Computed values

formula; space group; system; method; remark; result; measured
manganese monogermanide; P2_13, #198; -; PBEsol; -; "degree of spin polarisation around E_F 8.09 %; largest on-site spin moment 1.970 μB"; ordered moment 1.81 μB (for Mn, in a model of a helix of constant moment, at 1.8 K, by neutron diffraction, on a powder)
Hf2SiGeO8; P-1, #2; -; r2SCAN; -; hole eff. mass (directional harmonic avg.) 1.971 m_e; -
GaCsSe3; P2_1/c, #14; (010) facet, 6.4 Å thick film; PBEsol; -; ionization energy 4.34 eV; -
Ga2Al2SiO8; C2/m; neutral Al vacancy, 26-atom cell, from the pure elements; PBE+D3; doubtful: it includes the strain energy of another functional's geometry; ΔE_f 12.50 eV; -
ordered Sn0.5Ge0.5O2; P-42_1m, #113; (100) facet, 9.3 Å thick film; PBE; -; conduction band minimum below the vacuum level 6.47 eV; -
Al2Cu2Rh3Ni; Fmm2, #42; -; RPBE; -; calculated E_g 0.00 eV; -
ordered Sn0.5Ge0.25Si0.25; P3m1, #156; (11-20) facet, 4.3 Å film with H-terminated surfaces; PBE; -; excess energy per unit surface area vs. the bulk and free H2 molecules 0.194 J m⁻²; -
GeSi2N4; P2_1/m, #11; (010) facet, 4.5 Å thick film; PBE; -; conduction band minimum below the vacuum level 5.36 eV; -
NiCoFe2; P4/mmm, #123; -; r2SCAN; -; "electronic DOS in a window of about ±0.2 eV centered on the Fermi energy 0.967 states/eV per atom; average v_F 3.154 10⁵ m/s; degree of spin polarisation around E_F -71.63 %; largest on-site spin moment 2.999 μB"; -
HfSrSb2Te2; Pmm2, #25; neutral hafnium interstitial, 24-atom supercell, -0.75% in-plane biaxial strain, (100)-oriented in the ordered crystal's frame, pure-element reservoirs; PBEsol; doubtful; ΔE_f 0.53 eV; -
Ni2P2S3Te3; Cm, #8; isolated sheet, 2-layer stack; rev-vdW-DF2; -; calculated E_g 0.00 eV; -
Sb2S3; R-3m; neutral S vacancy (3-fold site), 35-atom cell; HSE06@PBE; -; "calculated widest band gap in the vicinity of the Fermi level 0.532 eV; calculated highest occupied to lowest unoccupied eigenvalue gap 0.532 eV"; undoped Sb2S3 (orthorhombic, Pnma): band gap 1.7 eV (300 K)